Compound  Space group  Case  Theory  Remark  Result  observed
TiPt2Ni  I4/mmm  -  PBEsol  -  ΔEf -0.79 eV/atom  -
C18H16N4O2  P-1  at 4 GPa  MACE-MPA-0+D3(BJ) (machine-learned potential)  doubtful: it relaxed to a cell whose proportions differ from the given one's by over 8%  average volume per atom 8.1 A^3/atom  C18H16N4O2 (P-1) at ambient pressure: volume 9.82 Å³/atom (293 K, diffraction)
hcp Fe  -  parallel (FM) spin order  PBEsol  -  net magnetization 0.00 μB per atom  Fe (cubic): saturation moment per atom 2.23 μB
Sn2Si5C  I-4  +2.4% biaxial strain in the (001) plane  MACE-MPA-0 (machine-learned potential)  -  average volume per atom 20.8 A^3/atom  -
Be3Hg3SeTe5  P3m1  +2% uniaxial strain along [0001], other dimensions held  MN12-SX  -  calculated energy gap 0.24 eV  -
Sc2Ti2CrAl3  I-4m2  -  PBEsol  -  average volume per atom 16.5 A^3/atom  -
BeCd6S7  R3  -  r2SCAN  -  hole effective mass (harmonic mean over directions) 0.406 m0; shear modulus (VRH average) 21.03 GPa; modulus of elasticity (Hill average) 56.92 GPa; single-crystal elastic constant C11 97.95 GPa; single-crystal elastic constant C12 49.88 GPa  -
Sr3Mg2Ag2Sb4  P-3m1  -  PBEsol  -  bulk modulus K 45 GPa  -
HgAlInS2Te2  C2  -  r2SCAN  -  average volume per atom 29.8 A^3/atom  -
CuInSnTe4  Imma, orthorhombic  -  MACE-MPA-0 (machine-learned potential)  -  shear modulus (VRH average) 13.56 GPa; modulus of elasticity (Hill average) 36.92 GPa; Poisson's ratio (Voigt–Reuss–Hill average) 0.361; vL (polycrystal) 3.180 km/s; polycrystalline shear wave velocity 1.481 km/s; elastic Debye temperature θD 158.1 K  -
MgMn2SeTe2  Immm, orthorhombic  -  SevenNet-0 (machine-learned potential)  not the ground state; without LO-TO splitting  highest optical phonon frequency at Γ 197 1/cm  -
Zr3TiSb4  P-6m2, hexagonal  P-6m2 configuration, 0% heteroatomic pairs  mBEEF  doubtful: it includes the strain energy of another functional's geometry  total energy with respect to the P3m1-ordered phase 0.802 meV per atom  -
VFe5Cu2  I4/mmm, tetragonal  -  SevenNet-0 (machine-learned potential)  -  ΔEf 0.00 eV/atom  -
TaPd  P4/nmm, tetragonal  [100] axis strained by +2%, remaining dimensions unchanged  r2SCAN  -  average DOS within approximately ±0.2 eV of the Fermi level 0.519 states/eV per atom; Fermi velocity averaged over the Fermi surface 4.663 10⁵ m/s; elastic strain energy 5.565 meV per atom; tension-positive uniaxial stress 5.393 GPa  -
Zn6STeSe4  C2/m, monoclinic  -  PBEsol  -  average volume per atom 18.7 A^3/atom  -
HgGeBi2  I-42d, tetragonal  -  mBEEF  -  average DOS within approximately ±0.2 eV of the Fermi level 0.176 states/eV per atom  -